We ran r2SCAN+rVV10 on Pb15NbTe24 [P1, no. 1] and found that its net magnetic moment is 0.03 μB per atom.

When Y7Al24NbO48 [P1, no. 1] is calculated with r2SCAN (remark: the magnetic order is undecided), the net magnetic moment is 0.03 μB per atom.

When BaHg [Pm-3m, no. 221] is calculated with r2SCAN, the net magnetic moment is 0.00 μB per atom.

When Cu2Ga2Te3Se [C2, no. 5] is calculated with r2SCAN, the net magnetic moment is 0.00 μB per atom.

We ran r2SCAN+rVV10 on NaLaCuTe4 [P4/nmm, no. 129] and found that its net magnetic moment is 0.00 μB per atom.

We ran r2SCAN on DyNiSi [Pnma, no. 62] (remark: 4f moments left out) and found that its net magnetic moment is 0.00 μB per atom. In experiments on it, the saturation moment per atom is 3.033 μB (polycrystal, in a saturating field, 2 K, SQUID magnetization to 50 kOe).

When marcasite lithium superoxide is calculated with r2SCAN, the net magnetic moment is 0.00 μB per atom.

When HfZrCN [R3m] is calculated with r2SCAN, the net magnetic moment is 0.00 μB per atom.

When MgZn2S3 [Fdd2, no. 43] is calculated with r2SCAN, the net magnetic moment is 0.00 μB per atom.

When Y2Si3O3N4 [P21, no. 4] is calculated with r2SCAN, the net magnetic moment is 0.00 μB per atom.

We ran r2SCAN on A15 Ta3Au (remark: the magnetic order is undecided) and found that its net magnetic moment is 0.11 μB per atom.

When MgMnF6 [R-3] is calculated with r2SCAN+U (remark: the magnetic order is undecided), the net magnetic moment is 0.38 μB per atom.

We ran HSE06 on AgZn2O(BO3) [P21/c, no. 14] and found that its net magnetic moment is 0.00 μB per atom.

When iron monoboride (FeB) [Cmcm, no. 63] is calculated with r2SCAN, the net magnetic moment is 0.96 μB per atom. As measured, FeB (Pnma) has a saturation moment per atom of 0.56 μB (extrapolated to 0 K).

We ran r2SCAN on NaAlSe2 [I-42d, no. 122] and found that its net magnetic moment is 0.00 μB per atom.

When Cd5Se4S [Cmc21, no. 36] is calculated with r2SCAN+rVV10, the net magnetic moment is 0.00 μB per atom.

When La2Si3O9 [P63/m, no. 176] is calculated with r2SCAN+rVV10, the net magnetic moment is 0.00 μB per atom.

When CaIrO3-type diiron trioxide is calculated with r2SCAN+U+rVV10, the net magnetic moment is 0.00 μB per atom. Measurements on Fe2O3 (γ, spinel, Fd-3m) find a saturation moment per atom of 0.46 μB.

We ran r2SCAN on Sn(PO4)F [C2/c, no. 15] and found that its net magnetic moment is 0.00 μB per atom.

We ran r2SCAN on TaFePt2 [I4/mmm] and found that its net magnetic moment is 0.66 μB per atom.

When PaOsAl2 [Fm-3m, no. 225] is calculated with r2SCAN, the net magnetic moment is 0.00 μB per atom.

We ran r2SCAN+rVV10 on CsTb2Ag3Se5 [Cmcm, no. 63] (remark: 4f moments left out) and found that its net magnetic moment is 0.00 μB per atom.

When Mg2ZnO3 [P-3m1, no. 164] is calculated with r2SCAN, the net magnetic moment is 0.00 μB per atom.

When Au2InGa [P21/m, no. 11] is calculated with r2SCAN+rVV10, the net magnetic moment is 0.00 μB per atom.